Computed values

LiBiV2O7 (C2, no. 5), under uniaxial strain of +0.8% in the [001] direction | DFT-PBEsol | calculated minimum direct energy gap: 2.408 eV
silicon diselenide (P21/c, no. 14) | PBE+D3(BJ) | theoretical density: 4.003 g/cm3 | average nearest-neighbor distance: 2.292 Å | cell length a: 6.414 Å | lattice constant b: 8.056 Å | unit-cell edge length c: 6.147 Å | angle between the a and c axes of the conventional cell: 103.6 degrees; vs experiment: SiSe2 (Ibam): density = 3.65 g/cm³
Zr2RhGa (Pmmm, no. 47) | DFT-PBEsol | theoretical density: 8.401 g/cm3 | average nearest-neighbor distance: 2.857 Å | cell length a: 3.098 Å | lattice constant b: 3.740 Å | unit-cell edge length c: 6.056 Å | mean bond length between the Zr site and its 12 nearest neighbours: 2.929 Å
NiFe (R-3m) | DFT-PBE | ΔHf: 0.00 eV/atom
MnFePt6 (P4/mmm, no. 123) | optB86b-vdW (remark: doubtful: it includes the strain energy of another functional's geometry) | ΔHf: -0.24 eV/atom
SnSiGe2 (P63mc), +1.6% biaxial strain in the (0001) plane | DFT (LDA) | density of electronic states g(E) within roughly 0.2 eV on either side of the Fermi level: 0.046 states/eV per atom
TaNbO5 (Cmcm, no. 63), P = 4 GPa | DFT-PBE (remark: doubtful) | directionally averaged hole effective mass (harmonic mean): 1.723 m₀
ScBi2AlO6 (R-3, no. 148) | MACE-MPA-0 (machine-learned potential) | lowest optical phonon frequency at Γ (imaginary shown as negative): 89.40 cm^-1
GeSiO4 (C2, no. 5), cell parameters taken from SnSiO4 | DFT-PBEsol | average nearest-neighbor distance: 1.659 Å | mean bond length between the Ge site and its 4 nearest neighbours: 1.744 Å
MnFe2Ni9 (P4/mmm) | MACE-MPA-0 (machine-learned potential) | Voigt–Reuss–Hill shear modulus: 101.4 GPa | isotropic Young's modulus in the Voigt–Reuss–Hill (VRH) scheme: 260.6 GPa | stiffness matrix element C11: 294.6 GPa | stiffness matrix element C12: 154.2 GPa | stiffness matrix element C13: 155.6 GPa | stiffness matrix element C33: 293.1 GPa
palladium | DFT-PBE | Voigt–Reuss–Hill shear modulus: 43.22 GPa | isotropic Young's modulus in the Voigt–Reuss–Hill (VRH) scheme: 119.5 GPa | ν (Hill average): 0.382 | speed of sound (longitudinal, polycrystalline): 4.428 km/s | speed of sound (shear waves, polycrystal): 1.934 km/s | Debye temperature from elastic constants: 261.9 K; vs experiment: shear modulus = 48 GPa (fcc, 293 K), Young's modulus = 117 GPa (99.5% purity), Poisson's ratio = 0.39 (polycrystal, 295 K), longitudinal speed of sound = 4540 m/s (fcc, 293 K), transverse speed of sound = 1900 m/s (fcc), Debye temperature = 270 K (resistivity, high-temperature value, from about a third of theta to theta)
HfSn3S8 (I-42m, no. 121) | DFT-PBE | ΔHf: -0.48 eV/atom
Na2TaNbO6 (R3) | SevenNet-l3i5 (machine-learned potential) (remark: without LO-TO splitting) | ω_max(Γ): 892 cm^-1
TiTaRuCo (P4mm, no. 99), biaxially strained by +3% in the (110) plane | DFT-PBE | strain along the (110) plane normal: -2.886 %
CoNiSi4 (R-3m, no. 166), biaxially strained by -1% in the (0001) plane | DFT-r2SCAN | cell length a: 3.730 Å | unit-cell edge length c: 18.61 Å | theoretical density: 5.111 g/cm3 | average nearest-neighbor distance: 2.284 Å | shortest Ni–neighbor distance in the first coordination shell: 2.305 Å | maximum distance from Ni to its first-shell neighbors: 2.347 Å
LiHNb2O6 (R3, no. 146) | TPSS | calculated band gap: 3.03 eV
YSc2InN4 (Cm, no. 8) | DFT-PBE | directionally averaged hole effective mass (harmonic mean): 0.421 m₀
GeSi2N4 (Pm, no. 6), P = 1.5 GPa | PET-OMAD-S (machine-learned potential) | atomic volume: 11.0 Å³ per atom
Mg2ZnO3 (P-3m1, no. 164) | AM05+U | directionally averaged hole effective mass (harmonic mean): 1.139 m₀
LaPd2P2 (I4/mmm), on the lattice of LaNi2P2 | DFT (LDA) | calculated band gap: 0.00 eV
Au3Sb4Sn2 (P-3m1) | DFT-PBEsol | K0: 79 GPa
Hf2Si2PI (P4mm) | DFT-PBE | atomic volume: 20.0 Å³ per atom
Al2PAs (P-4m2, no. 115), under +3% shear between [001] and [110] | GW (G0W0@PBE) | calculated minimum direct energy gap: 2.002 eV
gamma-tungsten(VI) oxide, biaxially strained by -1% in the (001) plane | DFT-PBEsol (remark: doubtful) | electron band mass: 0.43 m₀; vs experiment: unstrained WO3 (P21/c): electron mass = 0.9 m_e (298 K, approximate value)